Simulation summary

r2SCAN gives orthorhombic MnYO$_{3}$ in Pnma an average volume per atom of 11.3 Å^3/atom. Measurements on MnYO3 (P63cm) find a volume of 12.52 Å³/atom (200 K, diffraction).

r2SCAN gives RhSc$_{3}$C$_{4}$ in C2/m an average volume per atom of 11.6 Å^3/atom. As measured, it has a volume of 11.55 Å³/atom (diffraction).

r²SCAN+rVV10 predicts that BiZrSc in I4/mmm has an average volume per atom of 24.0 Å^3/atom.

r2SCAN gives Sc$_{2}$BC$_{2}$ in I4/mmm an average volume per atom of 11.9 Å^3/atom.

r2SCAN gives SnBeCu$_{2}$Se$_{4}$ in I$\bar{4}$ an average volume per atom of 21.5 Å^3/atom.

r2SCAN gives Au$_{4}$Pd$_{7}$Mg in P4/mmm an average volume per atom of 15.9 Å^3/atom.

r2SCAN gives Ti$_{3}$Sr$_{2}$O$_{8}$ in C2/m an average volume per atom of 13.3 Å^3/atom.

r²SCAN+rVV10 predicts that In$_{4}$Se$_{3}$S in P6$_{3}$mc has an average volume per atom of 28.7 Å^3/atom.

r2SCAN predicts that PdMn$_{3}$ in P$\bar{4}$m2 has an average volume per atom of 14.8 Å^3/atom.

rev-vdW-DF2 predicts that Cu$_{3}$Ba$_{3}$Si$_{2}$ in Cmcm has an average volume per atom of 26.4 Å^3/atom.

HSE06+D3 predicts that BiSbS$_{3}$ in Pnma has an average volume per atom of 23.3 Å^3/atom.

r2SCAN gives Mo$_{2}$WTi$_{3}$B$_{4}$ in Amm2 an average volume per atom of 11.3 Å^3/atom.

r2SCAN gives NaFe4As2 in R-3m an average volume per atom of 16.3 Å^3/atom.

r2SCAN gives Tb7NiI12 in R-3, #148 an average volume per atom of 37.2 Å^3/atom.

r2SCAN predicts that Ru$_{2}$Sc$_{3}$Li in P$\bar{3}$m1 has an average volume per atom of 16.9 Å^3/atom.

r²SCAN+rVV10 predicts that Sn$_{2}$Sb$_{2}$Te$_{4}$S in P$\bar{3}$m1 has an average volume per atom of 30.6 Å^3/atom.

r2SCAN predicts that HT-clinoenstatite MgSiO$_{3}$ has an average volume per atom of 10.8 Å^3/atom. When MgSiO3 (Pbca) is measured, the volume is 10.42 Å³/atom (diffraction).

r2SCAN gives UB$_{12}$ in Fm$\bar{3}$m an average volume per atom of 8.0 Å^3/atom. Experimentally, UB12 (Fm-3m) has a volume of 8.01 Å³/atom (diffraction).

HSE06+D3 predicts that ZnN$_{6}$ in P2$_{1}$/c has an average volume per atom of 13.9 Å^3/atom.

r2SCAN predicts that La2ZnTiO6 in P21/c has an average volume per atom of 12.4 Å^3/atom. Experimentally, it has a volume of 12.33 Å³/atom (diffraction).

r2SCAN gives Ta2NbAu2 in I4/mmm an average volume per atom of 17.6 Å^3/atom.

r2SCAN gives Ni2Si in I4/mmm an average volume per atom of 12.2 Å^3/atom. As measured, Ni2Si (P63/mmc) has a volume of 10.51 Å³/atom (diffraction).

r²SCAN+rVV10 predicts that Bi$_{3}$Ba$_{2}$ in Immm has an average volume per atom of 38.6 Å^3/atom. When Bi3Ba2 (Immm) is measured, the volume is 38.43 Å³/atom (293 K, diffraction).

r²SCAN+rVV10 gives ThAsSe in P4/nmm an average volume per atom of 24.1 Å^3/atom.